First-principles data

- ordered Sn0.25Ge0.75 (Fmm2, #42): r2SCAN meta-GGA density of states within about 0.4 eV of the Fermi energy 0.062 states/eV per atom
- HfSnWGeO8 (Imm2, #44): DFT (PBEsol) density of states within about 0.4 eV of the Fermi energy 0.259 states/eV per atom, mixing energy relative to HfSn2GeO8 and HfW2GeO8 in the Immm structure 35.47 meV atom⁻¹
- La2PtZnGe2 (P-6m2, #187), neutral Ge monovacancy (VGe) (next to 3 Pt), 24-atom supercell: DFT (PBEsol) density of states within about 0.4 eV of the Fermi energy 0.688 states/eV per atom
- NbWS3Se (P3m1, #156), Zr at the Nb position (ZrNb), on 1 of 4 sublattice sites: DFT-LDA density of states within about 0.4 eV of the Fermi energy 0.374 states/eV per atom
- Ti2NbCN2 (P3m1, #156), B at the C position (BC), on 1 of 4 sublattice sites: DFT (PBE) density of states within about 0.4 eV of the Fermi energy 0.405 states/eV per atom
- BaMg2Zn2Si3 (P-4m2), Cs substituting for Ba, 1 in 4: DFT-LDA density of states within about 0.4 eV of the Fermi energy 0.205 states/eV per atom
- W3Mo5N8 (Cm), neutral N vacancy (site 3 of 6), 32-atom cell: DFT (PBE) density of states within about 0.4 eV of the Fermi energy 0.419 states/eV per atom
- Hf3Zr2C2N3 (R3m, #160): LAK density of states within about 0.4 eV of the Fermi energy 0.228 states/eV per atom
- W2PtAl5 (P4/mmm, #123), Ga at the Al position (GaAl) (next to 8 Al and 4 W), on 1 of 20 sublattice sites: optB88-vdW (remark: doubtful: the average over energy may be far from the value at the Fermi level itself, and can even change the other way) density of states within about 0.4 eV of the Fermi energy 0.501 states/eV per atom
- rhombohedral Sb, neutral H in an interstitial position (H_i), 32-atom supercell: DFT (PBEsol) density of states within about 0.4 eV of the Fermi energy 0.281 states/eV per atom
- WSiGe (Pmmn, #59), Re at the W position (ReW) (next to 6 Ge and 4 Si), on 1 of 8 sublattice sites: DFT (PBEsol) density of states within about 0.4 eV of the Fermi energy 0.212 states/eV per atom
- LaRu3C2 (P6/mmm, #191): DFT (PBE) density of states within about 0.4 eV of the Fermi energy 0.399 states/eV per atom
- Co (Fm-3m, #225): DFT (PBEsol) density of states within about 0.4 eV of the Fermi energy 1.143 states/eV per atom, spin polarization around the Fermi energy -60.81 %, GH 110.0 GPa, Hill Young's modulus EH 285.0 GPa, stiffness matrix element C11 317.5 GPa, stiffness matrix element C12 189.3 GPa [measured: Young's modulus = 199.7 GPa (β (fcc), 298 K), C11 = 225 GPa (298 K), C12 = 160 GPa (298 K); Co (ε, hcp, P63/mmc): shear modulus = 77.3 GPa]
- V2AlC MAX phase, In at the Al position (In_Al), on 1 of 8 sublattice sites: DFT (PBEsol) density of states within about 0.4 eV of the Fermi energy 0.570 states/eV per atom
- NbH (I4/mmm): optB88-vdW density of states within about 0.4 eV of the Fermi energy 0.523 states/eV per atom
- RuB2 (Pmmn, #59), neutral B-on-Ru antisite defect (BRu), 24-atom supercell: DFT (PBEsol) density of states within about 0.4 eV of the Fermi energy 0.239 states/eV per atom
- Nb3CN2 (P-6m2, #187): DFT-LDA density of states within about 0.4 eV of the Fermi energy 0.421 states/eV per atom
- ordered Hf0.25Zr0.25Ti0.5N (I-4m2, #119), Mo at the Ti position (MoTi) (site 1 of 2), on 1 of 8 sublattice sites: WC density of states within about 0.4 eV of the Fermi energy 0.399 states/eV per atom
- Ca2CuO2Br2, Te substituting for Br in a sheet, 1 in 8: PW91 (remark: doubtful) density of states within about 0.4 eV of the Fermi energy 0.242 states/eV per atom
- Al2Fe2Co (C2/m): DFT (PBEsol) density of states within about 0.4 eV of the Fermi energy 0.721 states/eV per atom, spin polarization around the Fermi energy -39.34 %, highest spin moment of any atom 2.230 μB
- CaIrO3 (Cmcm): DFT (PBEsol) density of states within about 0.4 eV of the Fermi energy 0.503 states/eV per atom, spin polarization around the Fermi energy -5.25 %
- ordered ZrSi0.5Ge0.5 (P21/m, #11), Nb at the Zr position (NbZr) (next to 3 Ge and 4 Si), 12.5% Nb substitution: BLYP density of states within about 0.4 eV of the Fermi energy 0.360 states/eV per atom
- LaFe4Sb12 (Im-3, #204), Co at the Fe position (CoFe), 25% Co substitution: DFT (PBE) (remark: doubtful: the average over energy may be far from the value at the Fermi level itself, and can even change the other way) density of states within about 0.4 eV of the Fermi energy 0.237 states/eV per atom
- ordered ZrAs1.25P0.75 (Pm, #6): DFT (PBE) density of states within about 0.4 eV of the Fermi energy 0.179 states/eV per atom